First-principles data

crystal; space group; method; result; experiment
BaHg2; Imma; r2SCAN+rVV10; "flat-surface solar absorptance 39 %; −ε′/ε″ (555 nm) 0.58; reflectance (555 nm) 56 %; visible light transmittance of a film 10 nm thick 34 %; reflectance contrast between polarisations at 555 nm 26 points; second-highest principal plasma energy divided by the highest 0.95"; -
HgCl2·H2O; P21; HSE06 hybrid DFT; "theoretical Eg (direct) 4.31 eV; theoretical band gap in the presence of spin-orbit coupling 4.15 eV"; -
F3Zn; R-3c; r2SCAN meta-GGA; "maximum local magnetic moment 0.30 μ_B; magnitude of the spin polarization at the Fermi level 98 %"; -
AuLi3Te2; R-3c; r2SCAN+rVV10; "density 5.53 g cm⁻³; formation energy with respect to competing phases 58 meV per atom; cohesive energy 3.12 eV per atom"; -
layered perovskite K2O7SrTa2; -; r2SCAN meta-GGA; "DOS effective mass of electrons mde 1.14 m_e; effective electron mass mn* in the direction of lowest mass 0.31 m_e; interband spacing to the next-higher band at the electron band edge 0.11 eV; hole density-of-states effective mass 6.69 m_e; mh* along the lightest direction 2.70 m_e; mh* along the heaviest direction 34.09 m_e"; -
RbSnCl3; P21/m; r2SCAN+rVV10; E_form -1.7 eV per atom; -
BCuO4Si; I-4; r2SCAN meta-GGA; electron effective mass m* 0.51 m_e; -
SrCaPb2S4; P4/nmm; r2SCAN meta-GGA; mean atomic volume 26 A^3/atom; -
Mg0.5Zn0.5SiO3 orthopyroxene; -; r2SCAN, on the structure from r2SCAN+rVV10; high-frequency dielectric constant calculated with r2SCAN 2.91; -
CaH6IrLi; R3m; HSE06 hybrid DFT; theoretical energy band gap 5.3 eV; -
B6LuMn2; Immm; DFT (PBEsol); "mean linear thermal expansion coefficient at room temperature (full QHA, PBEsol) 5.6 10⁻⁶/K; PBEsol percentage of the other modes' thermal expansion cancelled at room temperature by phonons that stiffen on expansion 3 %"; -
digallium trisulfide; R-3m; r2SCAN+D4; E_form -0.7 eV per atom; Ga2S3 (Cc): formation enthalpy -122.8 kcal/mol, or -1.065 eV/atom (298 K)
CuNaTe; P4/nmm; r2SCAN+rVV10; "density 5.37 g cm⁻³; formation energy with respect to competing phases 30 meV per atom; cohesive energy 3.16 eV per atom"; -
zirconium nitride bromide; I-4m2; r2SCAN, of the electrons alone, at long wavelengths; "refractive index anisotropy (Δn) 0.411; RI 2.288"; -
HgNa4P2; R-3m; HSE06 hybrid DFT; mean atomic volume 26 A^3/atom; volume 26.32 Å³/atom (diffraction)
cesium triiodogermanate; R3m; an optimally tuned hybrid (PBE-based); "short-range HFX fraction αSR (tuned) 41.0 %; Wannier spread Ω of the orbital used for tuning 2.71 Å²"; -